We ran revPBE on face-centered cubic Ni and found that its average volume per atom is 11 A^3/atom. In the lab, it shows a volume of 10.94 Å³/atom (diffraction).
We ran DFT (r2SCAN) on CuS (copper sulfide) (P42/mmc) (under uniaxial strain of -3% in the [110] direction) and found that its unit-cell edge length a is 3.443 Å, its lattice parameter c is 6.019 Å, its density ρ is 4.458 g/cm^3, its average nearest-neighbor distance is 2.286 Å, its minimum distance from S to its nearest neighbors is 2.286 Å and its distance from S to its farthest first-shell neighbor is 2.286 Å. When unstrained CuS (P63/mmc) is measured, the density is 4.6 g/cm³ (288 to 298 K).
When BaCaZrTiO6 (F-43m) is calculated with hybrid DFT (HSE06), the calculated direct band gap is 3.912 eV.
When VSnS2Se2 (P3m1) (+1.6% equibiaxial strain in (0001), other strain components zero) is calculated with r²SCAN+rVV10, the electronic density of states near the Fermi level (within about 0.2 eV) is 0.373 states/eV per atom, the spin polarization around the Fermi energy is 78.75 % and the largest on-site spin moment is 1.436 μB.
We ran PBE+D3(BJ) on a sheet of InGaSe2 (remark: doubtful) and found that its electron affinity is 4.3 eV.
We ran DFT-PBEsol on SnGe2Si3N8 (Pm) and found that its average volume per atom is 12 A^3/atom.
When wurtzite MgTe (P63mc) (+2.4% equibiaxial strain in (0001), other strain components zero) is calculated with DFT-PBEsol, the strain energy Es is 9.437 meV atom⁻¹ and the ⟨σ∥⟩ (tension positive) is 1.819 GPa.
We ran revTPSS on NaCl-type BaS (external pressure of 3 GPa) and found that its calculated direct band gap is 2.212 eV. In experiments on BaS (NaCl type, Fm-3m) at ambient pressure, the smallest direct gap is 3.94 eV (single crystal, 2 K, direct gap at X point).
We ran CHGNet 0.3.0 (machine-learned potential) on intermetallic CoCuAl3 (P3m1) (+2% equibiaxial strain in (11-20), other strain components zero) and found that its strain energy Es is 7.568 meV atom⁻¹ and its ⟨σ∥⟩ (tension positive) is 4.179 GPa.
We ran rigid-ion Morse (force field) on SnSiO4 (P2) (+2.4% equibiaxial strain in (100), other strain components zero) and found that its strain energy Es is 4.132 meV atom⁻¹ and its ⟨σ∥⟩ (tension positive) is 1.806 GPa.
When wurtzite CdSe (P63mc) (under uniaxial strain of -1% in the [0001] direction) is calculated with DFT-PBE, the strain energy Es is 0.603 meV atom⁻¹ and the uniaxial normal stress (compression negative) is -0.546 GPa.
When TaNb2C3 (P-6m2) is calculated with PET-OMAD-S (machine-learned potential), the ΔEf is -0.3 eV atom⁻¹.